Simulation summary

* Bi2TeS [R3m]: OFR2 atomic volume 27.8 Å³ per atom
* AlBNP [P3m1, no. 156], [1-100] axis strained by -3%, remaining dimensions unchanged: hybrid DFT (HSE06) computed min. direct gap 2.164 eV
* MgScPt [I4mm, no. 107]: PET-OMat-S (machine-learned potential) atomic volume 18.9 Å³ per atom
* SrCuZnGa [R3m, no. 160]: DFT (PBEsol) C13 19.81 GPa, C33 82.55 GPa, C44 13.48 GPa, Drude plasma energy ħω_p averaged over directions 5.196 eV, Drude plasma frequency for light polarized in the basal plane 5.888 eV, (ρλ)_avg over directions 12.87 10⁻¹⁶ Ω m²
* NaAlS₂ [I-4m2, no. 119]: rMGGAC electron effective mass 0.70 m₀
* Li2O [Fm-3m], +4.5% uniaxial strain along [111], other dimensions held: GW (G₀W₀@PBE) computed min. direct gap 7.387 eV
* Sc2RhPd [P4/mmm]: DFT (r2SCAN) lowest optical phonon frequency at Γ (imaginary shown as negative) 100.1 cm⁻¹
* Mo₂Ir [I4/mmm, no. 139]: PBEsol+DMFT largest persistent d-electron local moment in the paramagnet 0.072 Bohr magnetons, instantaneous d-shell moment (maximum over sites) 1.755 Bohr magnetons
* CaPdO₃ [R-3, no. 148]: PET-OMat-S (machine-learned potential) C44 68.39 GPa, Voigt-Reuss-Hill Poisson ratio ν_VRH 0.318, isotropic aggregate V_P 6.264 km s⁻¹, transverse wave speed c_T in a polycrystalline solid 3.238 km s⁻¹, elastic Debye temperature θ_D 460.2 K
* InTe [C2/m, no. 12], in the InSe lattice: rVV10 (remark: without LO-TO splitting) highest Γ-point phonon frequency 220 cm⁻¹
* Ba₃Sr₃O₂S₄ [Cm, no. 8]: r2SCAN+D3(BJ) (remark: doubtful) electron effective mass 0.47 m₀
* Hf₂Pt₃ [I4/mmm, no. 139]: SCAN+rVV10 density of states within about 0.2 eV of the Fermi energy 0.382 states/eV per atom
* AuHg2InTe4 [I-42m]: DFT (r2SCAN) C44 21.77 GPa, Voigt-Reuss-Hill Poisson ratio ν_VRH 0.347, isotropic aggregate V_P 2.951 km s⁻¹, transverse wave speed c_T in a polycrystalline solid 1.429 km s⁻¹, elastic Debye temperature θ_D 147.0 K
* Nd₂Ni₂GeSi [P-6m2, no. 187]: PET-OMat-S (machine-learned potential) lowest optical phonon frequency at Γ (imaginary shown as negative) 79.56 cm⁻¹
* NbBSe [R-3m, no. 166]: r2SCAN+D3(BJ) lattice constant a 3.238 Å, cell length c 29.66 Å, ρ_calc 6.758 g/cm3, nearest-neighbor distance averaged over all atoms 2.294 Å
* Ti₄C₂GeZn [P-6m2, no. 187]: SevenNet-l3i5 (machine-learned potential) atomic volume 13.6 Å³ per atom
* BaZnO₂ [P3₁21, no. 152]: DFT (r2SCAN) (remark: doubtful: two programs disagree under PBEsol) mean nearest-neighbour (NN) distance of barium for a coordination number of 4 2.680 Å
* Au₃InSnBi [R3, no. 146]: HISS+SOC atomic volume 23.2 Å³ per atom
* rock-salt ZnO [Fm-3m], +5.4% shear strain between [110] and [001]: HSE03 computed band gap E_g 2.33 eV [experiment: unstrained ZnO (phase not stated): band gap = 3.35 eV (bulk, listed as optical band gap)]
* AuAsO₄ [C2/c, no. 15]: DFT (r2SCAN) ε_s 5.9
* CoNi3Ga4Ge4 [I-42m]: DFT (r2SCAN) atomic volume 14.3 Å³ per atom
* SiSe₂ [P-3m1, no. 164], in the SiS₂ lattice: r2SCAN+D3(BJ) nearest-neighbor distance averaged over all atoms 2.380 Å, mean bond length between the Se site and its 3 nearest neighbours 2.380 Å
* NaIrF₆ [R-3, no. 148], +3% [1-100] uniaxial strain: DFT (PBEsol) lowest optical phonon frequency at Γ (imaginary shown as negative) 41.49 cm⁻¹
* BaMg₂Sb₂ [C2/c, no. 15]: DFT (PBEsol) atomic volume 30.9 Å³ per atom [experiment: BaMg2Sb2 (P-3m1): volume = 31.92 Å³/atom (diffraction)]
* FeTe₅ [C2/m, no. 12]: DFT (PBEsol) density of states within about 0.4 eV of the Fermi energy 0.767 states/eV per atom, spin polarization near the Fermi level -13.47 %, Γ-point frequency of the computational cell's topmost phonon branch 235.4 cm⁻¹, maximum local spin moment 2.258 Bohr magnetons
* PtPd₂ [Cmcm, no. 63], -4.5% [001] uniaxial strain: hybrid DFT (HSE06) computed band gap E_g 0.00 eV
* Rb₂AgBiCl₆ [Fm-3m, no. 225]: DFT (PBEsol) atomic volume 29.9 Å³ per atom
* InGaAl₂N₄ [I-42m, no. 121], biaxial ε_∥ = -1.2%, (001) plane: DFT (r2SCAN) atomic volume 11.7 Å³ per atom
* WVN [C2/m]: DFT (r2SCAN) intrinsic resistivity at 300 K 50.7 μΩ cm
* Ca₂RuIrGaSi [Pmm2, no. 25]: DFT (r2SCAN) atomic volume 20.6 Å³ per atom
* CaMgGe [P4/nmm, no. 129]: DFT (r2SCAN) atomic volume 23.6 Å³ per atom
* InMgBi [F-43m], at 3 GPa: DFT (PBEsol) computed band gap E_g 0.00 eV